Computed values

Calculations on Pb2FeNbO6 (space group Pmm2, no. 25) (spins ferromagnetic) with GGA-PBEsol yield a cell parameter a of 3.941 angstrom, a length of lattice vector b of 7.905 angstrom, a c-axis lattice parameter of 3.973 angstrom, a density of 8.842 g/cc and a mean nearest-neighbour (NN) spacing of 2.065 angstrom. When PbNb0.5Fe0.5O3 (alloy, rhombohedral perovskite, R3m) is measured, the density is 8.47 g/cm³ (ceramic, 298 K, X-ray density, X-ray diffraction).
Calculations on BiMn2VO7 (space group Cm, no. 8) (-2% biaxial strain in the (001) plane) with GGA-PBE yield a cell parameter a of 7.206 angstrom, a length of lattice vector b of 6.981 angstrom, a c-axis lattice parameter of 5.467 angstrom, a density of 5.931 g/cc, a mean nearest-neighbour (NN) spacing of 1.849 angstrom and a minimum first-shell distance around Mn of 1.883 angstrom.
With GGA-PBEsol, we obtain for InSbNi2O6 (space group R3, no. 146) (+2% biaxial strain in the (0001) plane) a cell parameter a of 5.307 angstrom, a c-axis lattice parameter of 13.66 angstrom, a density of 6.727 g/cc, a mean nearest-neighbour (NN) spacing of 2.037 angstrom, a minimum first-shell distance around O of 2.015 angstrom and a distance from O to its farthest first-shell neighbor of 2.284 angstrom. As measured, unstrained InSbNi2O6 (ordered corundum derivative (Ni3TeO6 type), R3) has a = 5.216, c = 14.014 Å (powder, hexagonal setting, quoted from earlier experiment).
Calculations on PbGeC2 (space group P-4m2, no. 115) with GGA-PBEsol yield a cell parameter a of 3.449 angstrom, a c-axis lattice parameter of 4.973 angstrom, a density of 8.528 g/cc, a mean nearest-neighbour (NN) spacing of 2.075 angstrom, a minimum first-shell distance around Pb of 2.245 angstrom and a distance from Pb to its farthest first-shell neighbor of 2.245 angstrom.
Calculations on HgClI (space group P-4m2, no. 115) with PBE+D3(BJ) yield a cell parameter a of 4.350 angstrom, a c-axis lattice parameter of 10.78 angstrom, a density of 5.909 g/cc, a mean nearest-neighbour (NN) spacing of 2.691 angstrom, a minimum first-shell distance around Hg of 2.556 angstrom and a distance from Hg to its farthest first-shell neighbor of 2.826 angstrom.
With PBE+U, we obtain for GdY2Zn4Sn4 (space group Immm, no. 71) a cell parameter a of 4.489 angstrom, a length of lattice vector b of 7.202 angstrom and a c-axis lattice parameter of 15.65 angstrom.
Calculations on Si2CGe (space group Cm, no. 8) with GGA-PBE yield a cell parameter a of 10.95 angstrom, a length of lattice vector b of 3.110 angstrom, a c-axis lattice parameter of 11.27 angstrom, a density of 3.930 g/cc, a mean nearest-neighbour (NN) spacing of 2.074 angstrom and an angle β between the conventional lattice vectors a and c of 111.5 °.
With GGA-PBE, we obtain for Cd2HgZn2S5 (space group Cm, no. 8) a cell parameter a of 13.41 angstrom, a length of lattice vector b of 4.037 angstrom, a c-axis lattice parameter of 9.970 angstrom, a density of 5.038 g/cc, a mean nearest-neighbour (NN) spacing of 2.442 angstrom and an angle β between the conventional lattice vectors a and c of 119.0 °.
With GGA-PBE, we obtain for Nb8AsP7 (space group C2, no. 5) a cell parameter a of 4.758 angstrom, a length of lattice vector b of 11.46 angstrom, a c-axis lattice parameter of 9.508 angstrom, a density of 6.631 g/cc, a mean nearest-neighbour (NN) spacing of 2.538 angstrom and an angle β between the conventional lattice vectors a and c of 90.19 °.
Calculations on Pt5SSe6Te3 (space group P3m1, no. 156) (+1% biaxial strain in the (0001) plane) with r2SCAN+D3(BJ) yield a cell parameter a of 3.846 angstrom, a density of 9.570 g/cc, a mean nearest-neighbour (NN) spacing of 2.565 angstrom, a minimum first-shell distance around Pt of 2.480 angstrom and a distance from Pt to its farthest first-shell neighbor of 2.657 angstrom.
Calculations on Ru3Co2Ga5 (space group R-3m, no. 166) (+3% biaxial strain in the (0001) plane) with GGA-PBE yield a cell parameter a of 4.325 angstrom, a c-axis lattice parameter of 25.35 angstrom, a density of 9.338 g/cc, a mean nearest-neighbour (NN) spacing of 2.486 angstrom, a minimum first-shell distance around Co of 2.445 angstrom and a distance from Co to its farthest first-shell neighbor of 3.001 angstrom.
With GGA-PBE, we obtain for Hf2TiN3 (space group C2/m, no. 12) (Immm order) a cell parameter a of 5.459 angstrom, a length of lattice vector b of 9.454 angstrom, a c-axis lattice parameter of 3.158 angstrom, a density of 11.16 g/cc and a mean nearest-neighbour (NN) spacing of 2.219 angstrom.
Calculations on SiSn (space group Amm2, no. 38) with GGA-PBE yield a cell parameter a of 4.275 angstrom, a length of lattice vector b of 8.579 angstrom, a c-axis lattice parameter of 12.19 angstrom, a density of 4.363 g/cc and a mean nearest-neighbour (NN) spacing of 2.577 angstrom.
With LDA, we obtain for SnSi3C4 (space group P-43m, no. 215) (-3.6% uniaxial strain along [111]) a cell parameter a of 4.455 angstrom, a density of 4.720 g/cc, a mean nearest-neighbour (NN) spacing of 1.889 angstrom, a minimum first-shell distance around Si of 1.859 angstrom, a distance from Si to its farthest first-shell neighbor of 1.899 angstrom and an average Poisson strain of 0.545 %.
With LDA, we obtain for Sc2ZrAs2Se2 (space group Pmmm, no. 47) (-2% biaxial strain in the (001) plane) a cell parameter a of 5.176 angstrom, a length of lattice vector b of 5.188 angstrom, a c-axis lattice parameter of 5.337 angstrom, a density of 5.666 g/cc, a mean nearest-neighbour (NN) spacing of 2.589 angstrom and a minimum first-shell distance around Sc of 2.588 angstrom.
With GGA-PBE, we obtain for Hf2SnSiO8 (space group I-4m2, no. 119) (-2.4% uniaxial strain along [110]) a cell parameter a of 6.741 angstrom, a c-axis lattice parameter of 6.443 angstrom, a density of 7.173 g/cc, a mean nearest-neighbour (NN) spacing of 1.850 angstrom, a minimum first-shell distance around Si of 1.658 angstrom and a distance from Si to its farthest first-shell neighbor of 1.658 angstrom.
Calculations on Cd7S2Se5 (space group Immm, no. 71) (Immm order with 48% unlike pairs) with GGA-PBE yield a cell parameter a of 4.003 angstrom, a length of lattice vector b of 5.683 angstrom, a c-axis lattice parameter of 28.12 angstrom, a density of 6.467 g/cc and a mean nearest-neighbour (NN) spacing of 2.802 angstrom.
With GGA-PBE, we obtain for AgCrTe2 (space group R3m, no. 160) (+3% biaxial strain in the (0001) plane) a cell parameter a of 4.234 angstrom, a c-axis lattice parameter of 21.16 angstrom, a density of 6.295 g/cc, a mean nearest-neighbour (NN) spacing of 2.766 angstrom, a minimum first-shell distance around Ag of 2.720 angstrom and a distance from Ag to its farthest first-shell neighbor of 3.007 angstrom.
With GGA-PBEsol, we obtain for EuMg2Bi2 (space group P-3m1, no. 164) a cell parameter a of 4.766 angstrom, a c-axis lattice parameter of 7.643 angstrom, a density of 6.832 g/cc, a mean nearest-neighbour (NN) spacing of 2.997 angstrom, a minimum first-shell distance around Bi of 2.918 angstrom and a distance from Bi to its farthest first-shell neighbor of 3.316 angstrom. Measurements on it find a = 4.772, c = 7.837 Å (173 K, diffraction).
With GGA-PBEsol, we obtain for HfTi3O8 (space group Pm) (+1% biaxial strain in the (001) plane) a cell parameter a of 6.094 angstrom, a length of lattice vector b of 3.827 angstrom, a c-axis lattice parameter of 9.025 angstrom, a density of 3.551 g/cc, a mean nearest-neighbour (NN) spacing of 1.859 angstrom and a minimum first-shell distance around Hf of 1.924 angstrom.
With PBE+D3(BJ), we obtain for Mo3ReS8 (space group P-6m2) (+2.4% biaxial strain in the (0001) plane) a cell parameter a of 3.222 angstrom, a c-axis lattice parameter of 23.76 angstrom, a density of 5.679 g/cc, a mean nearest-neighbour (NN) spacing of 2.409 angstrom, a minimum first-shell distance around S of 2.388 angstrom and a distance from S to its farthest first-shell neighbor of 2.416 angstrom.
With GGA-PBEsol, we obtain for AlGa2N3 (space group Imm2, no. 44) a cell parameter a of 3.154 angstrom, a length of lattice vector b of 9.458 angstrom, a c-axis lattice parameter of 4.453 angstrom, a density of 5.212 g/cc, a mean nearest-neighbour (NN) spacing of 1.909 angstrom and a minimum first-shell distance around Ga of 1.946 angstrom.
With GGA-PBEsol, we obtain for Se (space group Pm-3m) a cell parameter a of 2.786 angstrom, a density of 6.066 g/cc, a mean nearest-neighbour (NN) spacing of 2.786 angstrom, a minimum first-shell distance around Se of 2.786 angstrom and a distance from Se to its farthest first-shell neighbor of 2.786 angstrom. As measured, Se (metallic, P3121) has a density of 4.79 g/cm³ (298 K).
Calculations on In3GaAl2N6 (space group Cm, no. 8) (-1% uniaxial strain along [100]) with GGA-PBEsol yield a cell parameter a of 17.08 angstrom, a length of lattice vector b of 3.332 angstrom, a c-axis lattice parameter of 5.468 angstrom, a density of 5.894 g/cc, a mean nearest-neighbour (NN) spacing of 1.957 angstrom and a minimum first-shell distance around N of 1.868 angstrom.
With GGA-PBEsol, we obtain for Ga2AlPAs2 (space group I-4m2) a cell parameter a of 3.957 angstrom, a c-axis lattice parameter of 16.77 angstrom, a density of 4.391 g/cc and a mean nearest-neighbour (NN) spacing of 2.412 angstrom.
With PBE+U, we obtain for CoRhBO4 (space group Pnma, no. 62) a cell parameter a of 10.16 angstrom, a length of lattice vector b of 5.998 angstrom and a c-axis lattice parameter of 4.461 angstrom.
Calculations on Cu2AlGaO4 (space group Imm2) with r²SCAN yield a cell parameter a of 2.906 angstrom, a length of lattice vector b of 22.77 angstrom, a c-axis lattice parameter of 5.049 angstrom, a density of 5.720 g/cc, a mean nearest-neighbour (NN) spacing of 1.880 angstrom and a minimum first-shell distance around Cu of 1.857 angstrom.
With GGA-PBEsol, we obtain for In3GaO6 (space group R3) (-0.75% biaxial strain in the (0001) plane) a cell parameter a of 5.339 angstrom, a c-axis lattice parameter of 14.30 angstrom, a density of 7.200 g/cc, a mean nearest-neighbour (NN) spacing of 2.040 angstrom, a minimum first-shell distance around O of 1.965 angstrom and a distance from O to its farthest first-shell neighbor of 2.264 angstrom.
With r²SCAN, we obtain for BaN2 (space group C2/c, no. 15) (-2.4% uniaxial strain along [100]) a cell parameter a of 6.993 angstrom, a length of lattice vector b of 4.448 angstrom, a c-axis lattice parameter of 7.329 angstrom, a density of 4.992 g/cc, a mean nearest-neighbour (NN) spacing of 1.694 angstrom and a minimum first-shell distance around Ba of 2.645 angstrom. Measurements on BaN2 (C2/c) find a = 7.171, b = 4.395, c = 7.236 Å (powder X-ray diffraction, on the paper's own axes).
With PBE+U, we obtain for Gd2SnSi2 (space group P4/mbm, no. 127) a cell parameter a of 7.335 angstrom and a c-axis lattice parameter of 4.242 angstrom.
With r²SCAN, we obtain for A15 Ti3Hg (space group Pm-3n) a cell parameter a of 5.176 angstrom, a density of 8.243 g/cc and a mean nearest-neighbour (NN) spacing of 2.664 angstrom. Experimentally, it has a = 5.189 Å (γ, Cr3Si type).
Calculations on Ba2Eu3Si7 (space group P-62m) with PBE+U yield a cell parameter a of 9.341 angstrom and a c-axis lattice parameter of 4.116 angstrom.